{"formula": "tetragonal PbTiO3", "sg": "P4mm", "xc": "PET-OMAD-S (machine-learned potential)", "remark": "doubtful: it relaxed to a cell whose proportions differ from the given one's by over 8%; without LO-TO splitting", "ω_max(Γ) [1/cm]": 640, "measured": "highest zone-centre phonon = 626.8 cm⁻¹ (tetragonal perovskite, ceramic, 300 K, unpolarised Raman)"}
{"formula": "Hf₃ZrTi₂N₆", "sg": "P1̄", "xc": "PET-OMat-S (machine-learned potential)", "remark": "without LO-TO splitting", "ω_max(Γ) [1/cm]": 555}
{"formula": "cubic ZnSe", "case": "biaxially strained by +0.5% in the (001) plane", "xc": "DFT-PBEsol", "remark": "without LO-TO splitting", "ω_max(Γ) [1/cm]": 208, "measured": "unstrained ZnSe (zincblende, F-43m): highest zone-centre phonon = 207 cm⁻¹ (Raman scattering)"}
{"formula": "PtBi", "sg": "P6₃/mmc", "case": "constrained to the PtSb lattice", "xc": "DFT-PBEsol", "remark": "without LO-TO splitting", "ω_max(Γ) [1/cm]": 191}
{"formula": "Li₂CuP", "sg": "Fm3̄m", "xc": "vdW-DF-cx", "remark": "without LO-TO splitting", "ω_max(Γ) [1/cm]": 445}
{"formula": "ZrSnS₄", "case": "atomically thin sheet, uniaxial strain of +2% in the sheet plane, transverse to the shortest primitive vector", "xc": "DFT-PBE", "remark": "without LO-TO splitting", "ω_max(Γ) [1/cm]": 332}
{"formula": "MnS", "sg": "Fm3̄m", "xc": "DFT (LDA)", "remark": "not the ground state; without LO-TO splitting", "ω_max(Γ) [1/cm]": 280, "measured": "highest zone-centre phonon = 185 cm⁻¹ (rock salt, infrared reflectance)"}
{"formula": "rock-salt ScN", "sg": "Fm-3m", "xc": "DFT-PBEsol", "remark": "without LO-TO splitting", "ω_max(Γ) [1/cm]": 304, "measured": "ScN (Fm-3m): highest zone-centre phonon = 340.7 cm⁻¹ (film, spectroscopic ellipsometry)"}